Computed values

Q: What does PBEsol give for InScY$_6$N$_8$ (C2/m, no. 12) ([100] axis strained uniaxially by +3%)?
A: The theoretical E$_{gap}$ is 0.43 eV.

Q: What does MACE-MPA-0 (machine-learned potential) give for Pb$_2$Zr$_2$Ca (P4/nmm, no. 129)?
A: The bulk modulus B is 52 GPa.

Task: estimate the MACE-MPA-0 (machine-learned potential) result for NiCo$_4$Si$_{10}$ (Immm, no. 71) ((001)-plane biaxial strain: -0.8%).
Answer: elastic strain energy 1.802 meV per atom and avg. in-plane stress (+ = tension) -2.829 GPa

Task: estimate the PBEsol result for WCePb$_2$S$_6$ (P4/mmm, no. 123).
Answer: V/N 25.0 Å³/atom

Task: estimate the PET-OMAD-S+D3(BJ) (machine-learned potential) result for ZnCdTe$_2$ (P3m1, no. 156).
Answer: bulk modulus B 49 GPa

Q: What does r2SCAN give for Sr2ZrTiO6 (P4mm)?
A: The theoretical E$_{gap}$ is 2.35 eV.

Q: What does PBE+D3 give for Bi2Te3 (R-3m)?
A: The V/N is 34.7 Å³/atom.
Measurements on it find a volume of 33.95 Å³/atom (diffraction).

Task: estimate the PBE result for Ni4SiGe3 (Pm) (+3% biaxial strain in the (100) plane).
Answer: V/N 13.9 Å³/atom

Q: What does revTPSS give for Na$_6$CS (P$\bar{6}$m2, no. 187) (remark: doubtful: it includes the strain energy of another functional's geometry)?
A: The enthalpy of formation is 0.09 eV per atom.

Task: estimate the SevenNet-l3i5 (machine-learned potential) result for InSbTe$_3$ (Cc, no. 9).
Answer: enthalpy of formation -0.15 eV per atom

Q: What does PET-OMat-S (machine-learned potential) give for Co$_3$MgO$_4$ (Pm, no. 6)?
A: The bulk modulus B is 129 GPa.

Task: estimate the PBEsol result for Pb2SnTiO6 (P4mm) (-1% uniaxial strain along [100]).
Answer: theoretical E$_{gap}$ 2.20 eV

Q: What does PBE give for MgSiN$_2$ (magnesium silicon nitride) (R3m, no. 160) ((0001)-plane biaxial strain: -1.5%) (remark: without LO-TO splitting)?
A: The highest-frequency Γ mode without LO–TO splitting is 1045 1/cm.
When unstrained MgSiN2 (wurtzite-derived orthorhombic, Pna21) is measured, the highest zone-centre phonon is 1026 cm⁻¹ (powder, Raman).

Q: What does CHGNet 0.3.0 (machine-learned potential) give for B2 RuAl (Pm-3m) (-1.5% biaxial strain in the (001) plane)?
A: The elastic strain energy is 4.209 meV per atom and the avg. in-plane stress (+ = tension) is -3.333 GPa.

Q: What does HSE06@PBE give for 8H-SiC (P63mc) (+3% biaxial strain in the (10-10) plane, other dimensions held)?
A: The theoretical E$_{gap}$ is 2.42 eV.
Measurements on unstrained SiC (8H, P63mc) find a band gap of 2.86 eV (indirect, exciton gap).

Q: What does PBEsol give for antifluorite Mg2Ge (Fm-3m)?
A: The Voigt–Reuss–Hill shear modulus is 43.92 GPa, the modulus of elasticity (Hill average) is 103.0 GPa, the elastic stiffness coefficient c$_{11}$ is 112.3 GPa, the elastic stiffness coefficient c$_{12}$ is 22.62 GPa, the elastic stiffness coefficient c$_{44}$ is 43.31 GPa and the Poisson's ratio ν$_H$ in the Hill approximation is 0.173.
As measured, it has a shear modulus of 46.8 GPa (Voigt average from measured stiffnesses), a C11 of 118 GPa (single crystal, 298 K, adiabatic), a C12 of 23 GPa (single crystal, 298 K, adiabatic) and a C44 of 47 GPa (single crystal, 298 K, adiabatic).